Simulation summary

formula; space group; system; theory; remark; result; experiment
Sr4SnGeO8; C2/m; -; DFT-HSE06; -; conduction-band effective mass 0.38 m_e; -
Al5InAs6; C222, orthorhombic; -; DFT-HSE06; -; computed band-gap energy 2.10 eV; -
AlInZnTe4; I-4, tetragonal; -; DFT-r2SCAN; -; m_h* (harmonic average over directions) 0.296 m_e; -
ZnLaAsO; R-3m, rhombohedral; -; MACE-MPA-0 (machine-learned potential); -; "G_VRH 40.58 GPa; Young's modulus E in the Hill approximation 105.5 GPa; stiffness matrix element C11 142.5 GPa; stiffness matrix element C12 65.40 GPa; stiffness matrix element C13 55.26 GPa; stiffness matrix element C33 156.0 GPa"; -
NiVZrHf; P4mm, tetragonal; -; DFT (LDA); -; magnetization M 0.00 μ_B/atom; -
In3Cu2Sc; P6/mmm, hexagonal; -; PET-OMat-S (machine-learned potential); -; "stiffness matrix element C44 28.28 GPa; Voigt-Reuss-Hill Poisson ratio ν_VRH 0.323; isotropic aggregate V_P 3.987 km/s; aggregate shear-wave velocity V_S 2.037 km/s; Θ_D (elastic) 248.8 K"; -
CuZr2H2; I4/mmm, tetragonal; -; revTPSS; -; computed band-gap energy 0.00 eV; -
Pd2Si (palladium silicide); P4/nmm, tetragonal; -; BEEF-vdW; -; DOS within ~0.4 eV of E_F 0.200 states/eV per atom; -
Pb3SnTe4; Pm-3m, cubic; -; WC; -; energy of mixing ΔE_mix (reference states: PbTe and SnTe, both in space group Fm-3m) 4.181 meV per atom; -
calcite-type GaBO3; R-3c; +0.8% uniaxial strain along [0001]; DFT-PBEsol; without LO-TO splitting; highest optical phonon frequency at Γ 1231 cm-1; -
Sc4As3Se; Cmmm; -; MS-B86bl; -; enthalpy of formation -1.52 eV/atom; -
VPd; P4/mmm; -; DFT (LDA); -; "DOS within ~0.2 eV of E_F 0.901 states/eV per atom; average Fermi velocity 3.944 10⁵ m/s; G_VRH 114.0 GPa; Young's modulus E in the Hill approximation 295.0 GPa; stiffness matrix element C11 464.1 GPa; stiffness matrix element C12 83.50 GPa"; -
CrTiC2; R3m, rhombohedral; -; DFT-HSE06; -; lowest q = 0 optical phonon frequency ν_opt (minus sign if imaginary) 275.1 cm-1; -
CuPt2W; P4/mmm, tetragonal; +0.75% biaxial strain in the (100) plane; r2SCAN+SOC; -; "DOS within ~0.2 eV of E_F 0.436 states/eV per atom; average Fermi velocity 5.494 10⁵ m/s; energy relative to the unstrained structure 2.302 meV per atom; mean in-plane normal stress in the tension-positive convention 3.297 GPa"; -
InGa3AsBi3; R3m, rhombohedral; -; DFT-r2SCAN; -; lowest q = 0 optical phonon frequency ν_opt (minus sign if imaginary) 23.78 cm-1; -
Ag3LiI4; I-42m, tetragonal; -; GFN1-xTB (tight binding); -; "m_h* (harmonic average over directions) 0.705 m_e; G_VRH 9.39 GPa; Young's modulus E in the Hill approximation 26.04 GPa; stiffness matrix element C11 45.80 GPa; stiffness matrix element C12 34.50 GPa"; -
ordered BaPdTe0.5Se0.5; C2/m, monoclinic; -; DFT-PBEsol; -; "highest phonon frequency at q = 0 for the cell used in the calculation 170.1 cm-1; energy of mixing ΔE_mix (reference states: BaPdTe and BaPdSe, both in space group P63/mmc) 9.073 meV per atom"; -
AgNaTe; F-43m, cubic; -; DFT-r2SCAN; -; conduction-band effective mass 0.11 m_e; -
CdSnS2; P4/mmm, tetragonal; -; r2SCAN+rVV10; -; "calculated density 5.573 g/cm^3; mean distance to the closest neighbouring atom 2.799 Å; unit cell dimension a 3.964 Å; c 5.599 Å; average of the 3 shortest interatomic distances from the Cd site 2.801 Å"; -
BeC2; P42/mnm; -; GW (G0W0@r2SCAN); -; computed smallest direct gap 3.525 eV; -
MgHf5; P4/mmm, tetragonal; -; DFT-r2SCAN; -; DOS within ~0.2 eV of E_F 1.006 states/eV per atom; -
ordered WTiGe0.5Si3.5; P4mm, tetragonal; -; DFT-r2SCAN; -; enthalpy of formation -0.29 eV/atom; -
Ni5Ti; Cmmm, orthorhombic; -; DFT-HSE06; -; B_0 209 GPa; -
h-boron nitride; -; -; r2SCAN+rVV10; "doubtful: differences from other cells or methods may come from unequal k-meshes, smearings or other settings; without LO-TO splitting"; highest optical phonon frequency at Γ 1371 cm-1; highest zone-centre phonon = 1370 cm⁻¹ (hexagonal, Lorentz oscillator parameters from literature infrared data)